Simulation summary

Task: estimate the PET-OMAD-S (machine-learned potential) result for NbP (I41md).
Answer: cell volume per atom 15.6 Å3/atom

Task: estimate the DFT-PBEsol result for Ti2VCN2 (Imm2).
Answer: cell volume per atom 9.2 Å3/atom

Q: What does DFT-r2SCAN give for Cd5ZnTe6 (P31m) ((0001)-plane biaxial strain: -2%)?
A: The cell volume per atom is 33.2 Å3/atom.

Q: What does GFN1-xTB (tight binding) give for In2Ga2P3As (R3m) (+3% uniaxial strain along [0001])?
A: The cell volume per atom is 24.8 Å3/atom.

Task: estimate the SevenNet-l3i5 (machine-learned potential) result for Sn2GeSiO8 (Pm).
Answer: cell volume per atom 10.7 Å3/atom

Q: What does PET-MAD-S 1.6 (machine-learned potential) give for PbSrGeO4 (P212121) ((010)-plane biaxial strain: +0.75%)?
A: The cell volume per atom is 15.8 Å3/atom.

Q: What does DFT-PBEsol give for NbKF3 (Pm-3m) (12 GPa)?
A: The cell volume per atom is 14.1 Å3/atom.

Q: What does EAM (force field) give for FeCo9 (P-6m2) (at 3 GPa)?
A: The cell volume per atom is 11.0 Å3/atom.

Q: What does PET-MAD-S 1.6 (machine-learned potential) give for cinnabar HgTe (P3121)?
A: The cell volume per atom is 33.3 Å3/atom.
Experimentally, HgTe (F-43m) has a volume of 33.70 Å³/atom (diffraction).

Task: estimate the PBE+U result for CrSbCo2O6 (Cmcm).
Answer: cell volume per atom 13.6 Å3/atom

Task: estimate the SevenNet-0 (machine-learned potential) result for Cu2NiSn (Pmmn).
Answer: cell volume per atom 13.7 Å3/atom
Experiment gives Cu2NiSn (Fm-3m) a volume of 13.26 Å³/atom (diffraction).

Q: What does PET-OMat-S (machine-learned potential) give for K4Sb3 (Cmcm)?
A: The cell volume per atom is 41.3 Å3/atom.

Q: What does MEAM (force field) give for MnFe2Co (C2/m) (-1.2% uniaxial strain along [100])?
A: The cell volume per atom is 11.6 Å3/atom.

Q: What does PBE+rVV10L give for LuSbN2F2 (P-4m2)?
A: The cell volume per atom is 12.7 Å3/atom.

Task: estimate the DFT-r2SCAN result for BiInCu3Au (P-6m2).
Answer: cell volume per atom 18.3 Å3/atom

Q: What does PET-OMAD-S (machine-learned potential) give for defect chalcopyrite In2HgTe4 (I-4)?
A: The cell volume per atom is 34.3 Å3/atom.
When it is measured, the volume is 33.81 Å³/atom (diffraction).

Q: What does DFT-PBEsol give for 211 MAX phase vanadium aluminum carbide?
A: The cell volume per atom is 11.7 Å3/atom.

Q: What does MACE-MPA-0 (machine-learned potential) give for Sc3LaO6 (P3m1)?
A: The cell volume per atom is 12.6 Å3/atom.

Q: What does DFT-PBE give for VTaCN (Pmm2) (-0.75% [100] uniaxial strain)?
A: The cell volume per atom is 10.1 Å3/atom.

Q: What does DFT (LDA) give for hexagonal molybdenum ditelluride ((0001)-plane biaxial strain: -2%)?
A: The cell volume per atom is 24.1 Å3/atom.
In the lab, unstrained MoTe2 (P63/mmc) shows a volume of 24.96 Å³/atom (diffraction).

Q: What does DFT-PBE give for Nb2Hf3N5 (R-3m)?
A: The cell volume per atom is 11.3 Å3/atom.

Q: What does PET-OMat-S (machine-learned potential) give for ZnSnSeTe (Pm) ((001)-plane biaxial strain: -1%)?
A: The cell volume per atom is 30.5 Å3/atom.

Task: estimate the DFT-PBE result for Ag2BaSe2 (I4/mmm) ((001)-plane biaxial strain: -2%).
Answer: cell volume per atom 24.9 Å3/atom

Q: What does DFT-PBEsol give for stannite Cu2ZnGeS4 (I-42m)?
A: The cell volume per atom is 18.2 Å3/atom.

Q: What does DFT (LDA) give for Zn3Cd2MgO6 (P3m1)?
A: The cell volume per atom is 12.6 Å3/atom.

Q: What does DFT-PBE give for Co2Mg9Ca (P6/mmm) (+1.6% [1-100] uniaxial strain)?
A: The cell volume per atom is 22.5 Å3/atom.

Q: What does DFT-PBE give for SnCuCaO4 (I4mm)?
A: The cell volume per atom is 12.1 Å3/atom.

Task: estimate the DFT-PBEsol result for AlInAsSb (Pmm2) ((001)-plane biaxial strain: +1%).
Answer: cell volume per atom 29.5 Å3/atom

Q: What does DFT-PBE give for Ta3RhO8 (P2/m)?
A: The cell volume per atom is 12.0 Å3/atom.

Task: estimate the DFT-PBE result for GeSnO4 (P63mc).
Answer: cell volume per atom 25.2 Å3/atom

Task: estimate the DFT-PBEsol result for ZnCd4MgS6 (P3m1) ((10-10)-plane biaxial strain: -2.4%).
Answer: cell volume per atom 23.0 Å3/atom

Task: estimate the PET-OMat-S (machine-learned potential) result for niobium arsenide (NbAs) (I41md).
Answer: cell volume per atom 17.9 Å3/atom
When it is measured, the volume is 17.39 Å³/atom (diffraction).